Calculated properties

According to PBEsol, ScZr2N3 (Immm, orthorhombic) has a volume of 11.6 Å³ per atom.

At the HSE06 level, ordered LiSn0.5Ge0.5Se1.5S0.5 (Cm, monoclinic) (+1.6% biaxial strain in the (100) plane, other dimensions held) shows a theoretical smallest direct gap of 2.316 eV.

According to PBEsol, NaGeP (P3m1, trigonal) has a bulk modulus of 42 GPa.

At the r2SCAN+D3(BJ) level, ordered InSe0.75S0.25 (R3m, rhombohedral) (at 1 GPa) shows a change in volume of -3.350 %.

At the r2SCAN level, SrAuP (P63/mmc, hexagonal) (on the lattice of SrAuAs) shows a theoretical band gap of 0.00 eV.

According to PBEsol, half-Heusler TaIrGe has a formation energy of -0.59 eV per atom.

At the vdW-DF-C09 level, Sc3MgO (Pm-3m) shows a formation energy of -1.39 eV per atom.

According to HSE06, C15 TaV2 (remark: without LO-TO splitting) has a highest zone-center phonon frequency of 320 cm⁻¹.

At the DD-r2SCANH level, MgZnO2 (P-3m1) (+1% uniaxial strain along [0001]) shows a theoretical smallest direct gap of 4.760 eV. Measurements on MgZnO2 (alloy, P63mc) find a band gap of 4.5 eV (film).

According to HISS, Rh2ZnAl (Fm-3m, cubic) (+2% uniaxial strain along [001]) has a lowest optical phonon at the zone centre (negative if imaginary) of 205.1 cm⁻¹.

At the r2SCAN level, CsCaN3O6 (R3, rhombohedral) shows a lattice constant a of 7.813 Å, a lattice constant c of 9.599 Å, a density of 3.053 g/cm³ and a mean distance to the nearest neighbour of 1.541 Å.

According to PBEsol, RbB2NbO6 (R-3, rhombohedral) (on the lattice of KB2NbO6) has a static dielectric constant of 11.1.